First-principles data

According to GGA-PBEsol, kesterite Cu2ZnGeS4 (ε_biax = +2% in the (100) plane) has a lowest zone-center optical phonon frequency (negative if imaginary) of 81.76 cm⁻¹.

At the MACE-MPA-0 (machine-learned potential) level, Sr$_2$ZnO$_2$Cl$_2$ (C2/m, no. 12) shows a mean atomic volume of 21.1 Å³/atom.

At the r2SCAN meta-GGA level, MgCdZn$_2$S$_4$ (I-4, no. 82) shows an ε(0) of 8.1.

According to GGA-PBEsol, VHf$_2$WC$_4$ (Pmmm, no. 47) has a mean atomic volume of 10.8 Å³/atom.

According to GGA-PBEsol, Mn$_4$CoPd (P4/mmm, no. 123) (remark: doubtful) has an E$_{form}$ of 0.02 eV/atom.

According to DFT-LDA, rock-salt NaCl (Fm-3m) (+2.4% biaxial strain in the (110) plane) has a mean atomic volume of 21.2 Å³/atom. Experimentally, unstrained NaCl (Fm-3m) has a volume of 22.43 Å³/atom (diffraction).

At the r2SCAN meta-GGA level, Sc2RuIr (Fm-3m) shows a B$_0$ of 168 GPa.

According to r2SCAN meta-GGA, HfZr$_2$BC (C2/c, no. 15) has an E$_{form}$ of -0.66 eV/atom.

According to rSCAN, RbNa$_2$BN$_2$ (I4/mmm, no. 139) has a mean atomic volume of 15.7 Å³/atom.

According to GGA-PBEsol, TaRuNiAl (P4mm, no. 99) (remark: without LO-TO splitting) has a maximum zone-center phonon frequency (no LO-TO splitting) of 325 cm⁻¹.

According to rSCAN, B2 CsH has a calculated band gap of 3.07 eV. When CsH (Fm-3m) is measured, the band gap is 4.4 eV (at zero pressure).

According to HSE06 hybrid DFT, half-Heusler ZrIrSb ((001) biaxial strain, ε$_∥$ = -3.6%, ε$_⊥$ = 0) has a calculated band gap of 2.07 eV. Experiment gives unstrained ZrIrSb (F-43m) an optical gap of 1.9 eV (diffuse reflectance).